DFT results

PET-OMat-S+D3(BJ) (machine-learned potential) run on ordered YInSe₁.₅S₁.₅ (#8) finished: atomic volume = 26.6 A^3/atom
r²SCAN run on SnCu₂MgSe₄ (#111) finished: calculated band gap = 0.00 eV
r²SCAN run on PdCs₂H₆ (#225) finished: softest optical mode frequency at q = 0 (negative if unstable) = 57.52 1/cm, ε∞ (isotropic average) = 2.679, long-wavelength index of refraction (isotropic average) = 1.637, signed birefringence (nε − nω) = 0.000
DD-RSH-CAM run on rhombohedral LaGaO3 (R-3c), -1% uniaxial strain along [0001] finished: calculated direct band gap = 6.618 eV [experiment: unstrained LaGaO3 (Pnma): band gap = 4.4 eV]
GW (G0W0@HSE06) run on MgLa2GeO6 (R-3), at 10 GPa finished: calculated direct band gap = 6.854 eV
RS-DDH run on ordered Hg₀.₂₅Zn₀.₇₅S₀.₆₂₅Se₀.₃₇₅ (#156) finished: calculated band gap = 0.93 eV
MACE-MPA-0 (machine-learned potential) run on rock-salt CdS (Fm-3m), +1% biaxial strain in the (110) plane, other dimensions held finished: strain energy Es = 2.054 meV per atom, mean in-plane stress σ∥ (positive = tensile) = 1.540 GPa
PBEsol run on NiAgP (#139) finished: atomic volume = 13.8 A^3/atom
HSE06 run on Mo2Pb3Sb (Fmm2), on the lattice of Mo2Sn3Sb (remark: without LO-TO splitting) finished: highest optical phonon frequency at Γ = 236 1/cm
PBEsol+DMFT run on ZnCuRhHf (#119) finished: largest long-lived d-shell local moment in the paramagnetic state = 0.032 Bohr magnetons, largest unscreened (instantaneous) d-shell local moment = 1.161 Bohr magnetons, quasiparticle mass enhancement = 1.025
LDA run on AlAu₂Mg (#8) finished: density of states within about 0.2 eV of the Fermi energy = 0.232 states/eV per atom, Fermi velocity averaged over the Fermi surface = 10.38 10⁵ m/s
PBEsol run on ZrO₂ (#137), +2% biaxial strain in the (100) plane, other dimensions held finished: strain energy Es = 9.705 meV per atom, mean in-plane stress σ∥ (positive = tensile) = 7.087 GPa
rigid-ion Morse (force field) run on MgO, +2.25% uniaxial strain along [111] finished: strain energy Es = 3.945 meV per atom, longitudinal stress in uniaxial tension (+) or compression (−) = 5.965 GPa
WC run on AlHfZr₆ (#187) finished: density of states within about 0.2 eV of the Fermi energy = 0.836 states/eV per atom
vdW-DF run on PdV (#51) finished: enthalpy of formation = -0.14 eV atom⁻¹
optB88-vdW run on Cu₅Sr (#216) finished: calculated band gap = 0.00 eV